trigonal strontium manganese fluoride (SrMn₂F₆) (space group P3̄1m, no. 162) by r2SCAN+U → volume 15.3 A^3/atom
CuGeSiP3 (space group Cm) by r²SCAN → volume 18.5 A^3/atom
MgHg3Se4 (space group P-43m) by r2SCAN+rVV10 → volume 28.2 A^3/atom
cubic francium palladium chloride (Fr₂PdCl₆) (space group Fm3̄m, no. 225) by r2SCAN+rVV10 → volume 30.3 A^3/atom
monoclinic strontium magnesium cobalt oxide (Sr₃MgCoO₆) (space group C2/c, no. 15) by r2SCAN+U → volume 12.8 A^3/atom
rhombohedral magnesium molybdenum oxide (Mg₃MoO₆) (space group R3̄, no. 148) by r²SCAN → volume 10.8 A^3/atom
R-Nb₂O₅ by r²SCAN → volume 14.0 A^3/atom; vs expt.: volume = 14.64 Å³/atom (diffraction)
monoclinic K₂S₂O₇ (space group C2/c, no. 15) by r²SCAN → volume 14.9 A^3/atom; vs expt.: volume = 14.95 Å³/atom (diffraction)
klockmannite CuSe (space group P63/mmc) by r²SCAN → volume 19.9 A^3/atom; vs expt.: volume = 19.31 Å³/atom (diffraction)
MgInAlSe4 (space group I-4) by r2SCAN+rVV10 → volume 26.9 A^3/atom
monoclinic IrSiS (space group P2₁/c, no. 14) by r²SCAN → volume 15.9 A^3/atom
cubic yttrium magnesium telluride (Y₂MgTe₄) (space group Fd3̄m, no. 227) by r2SCAN+rVV10 → volume 34.7 A^3/atom